DFT results

BEEF-vdW gives tetragonal Ti<sub>4</sub>SnGeAs<sub>2</sub>Te<sub>4</sub> [I-42m, tetragonal] (external pressure of 4.5 GPa) a volume per atom of 20 A^3/atom.

r2SCAN+SOC gives La3LuO6 [P3m1] (at 10 GPa) a volume per atom of 14 A^3/atom.

PET-OMat-S (machine-learned potential) predicts that cubic Ni<sub>3</sub>PtN [Pm-3m, cubic] has a volume per atom of 11 A^3/atom.

DFT (PBEsol) predicts that HfB [Cmcm] has a volume per atom of 13 A^3/atom.

PET-OMAD-S (machine-learned potential) gives SrAgCuGe2 [I-4m2] a volume per atom of 19 A^3/atom.

r2SCAN+rVV10 gives hexagonal TaRu<sub>3</sub> [P6<sub>3</sub>/mmc, hexagonal] a volume per atom of 14 A^3/atom.

r2SCAN meta-GGA predicts that NiAs-type TiS has a volume per atom of 15 A^3/atom. In experiments on TiS (P63/mmc), the volume is 15.18 Å³/atom (diffraction).

PBEsol0 predicts that triclinic NaCuHgGeSSe<sub>3</sub> [P1, triclinic] has a volume per atom of 24 A^3/atom.

DFT (PBEsol) gives tetragonal LaCoAs [I4<sub>1</sub>md, tetragonal] a volume per atom of 20 A^3/atom.

OFR2 gives AuAl [P63/mmc] a volume per atom of 18 A^3/atom.

rVV10 gives monoclinic SbScSe<sub>2</sub>Te [Cm, monoclinic] a volume per atom of 29 A^3/atom.

r2SCAN meta-GGA predicts that monoclinic Ta<sub>5</sub>Ni [C2/m, monoclinic] has a volume per atom of 17 A^3/atom.

HISS gives orthorhombic La<sub>2</sub>Ni<sub>2</sub>Al [Immm, orthorhombic] a volume per atom of 21 A^3/atom.

DFT (PBEsol) predicts that tetragonal LuCo<sub>2</sub>Ge<sub>2</sub> [I4/mmm, tetragonal] (uniaxial strain ε = -3% along [001]) has a volume per atom of 15 A^3/atom.

r2SCAN meta-GGA gives tetragonal SrYPb<sub>4</sub> [I-4m2, tetragonal] a volume per atom of 33 A^3/atom.

DFT (PBEsol) gives cubic BaSr<sub>3</sub>O<sub>4</sub> [Pm-3m, cubic] (external pressure of 6 GPa) a volume per atom of 17 A^3/atom.

HSE06 hybrid DFT predicts that monoclinic Fe<sub>2</sub>GaB<sub>2</sub> [P2/m, monoclinic] has a volume per atom of 9 A^3/atom.

MS-B86bl predicts that hexagonal ScCo<sub>3</sub>B<sub>2</sub> [P6/mmm, hexagonal] has a volume per atom of 10 A^3/atom. When it is measured, the volume is 10.23 Å³/atom (diffraction).

OFR2 predicts that tetragonal Nb<sub>2</sub>WMo [P4/mmm, tetragonal] has a volume per atom of 16 A^3/atom.

DFT (PBEsol) gives monoclinic MoAs<sub>2</sub> [C2/m, monoclinic] (external pressure of 20 GPa) a volume per atom of 15 A^3/atom. In experiments on MoAs2 (C2) at ambient pressure, the volume is 16.77 Å³/atom (diffraction).

r2SCAN meta-GGA gives hexagonal KBeP [P6<sub>3</sub>/mmc, hexagonal] a volume per atom of 21 A^3/atom.

HSE06 hybrid DFT gives orthorhombic FeIn [Cmmm, orthorhombic] a volume per atom of 19 A^3/atom.

r2SCAN+rVV10 predicts that tetragonal Fe<sub>2</sub>P [I4/mcm, tetragonal] has a volume per atom of 11 A^3/atom. Experiment gives Fe2P (P-62m) a volume of 11.46 Å³/atom (295 K, diffraction).

DFT-LDA gives rhombohedral MgCN<sub>2</sub> [R-3m, rhombohedral] (uniaxial strain ε = -0.5% along [0001]) a volume per atom of 10 A^3/atom.

HSEsol gives cubic ErAu<sub>5</sub> [F-43m, cubic] (remark: doubtful) a volume per atom of 19 A^3/atom.

PET-OMat-S (machine-learned potential) gives orthorhombic MoCo<sub>2</sub>B<sub>4</sub> [Immm, orthorhombic] a volume per atom of 8 A^3/atom. Experiment gives it a volume of 8.34 Å³/atom (diffraction).

PET-MAD-S 1.6 (machine-learned potential) predicts that SiSnGe2O8 [Imm2] has a volume per atom of 10 A^3/atom.

r2SCAN meta-GGA gives rhombohedral V<sub>6</sub>Mo [R-3, rhombohedral] a volume per atom of 14 A^3/atom.

DFT (PBEsol) predicts that chalcopyrite CuGaSe<sub>2</sub> [I-42d, tetragonal] (external pressure of 1 GPa) has a volume per atom of 21 A^3/atom. Experimentally, CuGaSe2 (I-42d) at ambient pressure has a volume of 21.76 Å³/atom (293 K, diffraction).

HSEsol gives monoclinic Ba<sub>3</sub>La<sub>3</sub>AlGa<sub>2</sub>Si<sub>3</sub> [C2, monoclinic] a volume per atom of 29 A^3/atom.

r2SCAN+SOC predicts that trigonal Ti<sub>3</sub>NbGa<sub>2</sub>N<sub>2</sub> [P3m1, trigonal] has a volume per atom of 13 A^3/atom.

optB88-vdW predicts that tetragonal BaHgAsH [P4/nmm, tetragonal] has a volume per atom of 23 A^3/atom.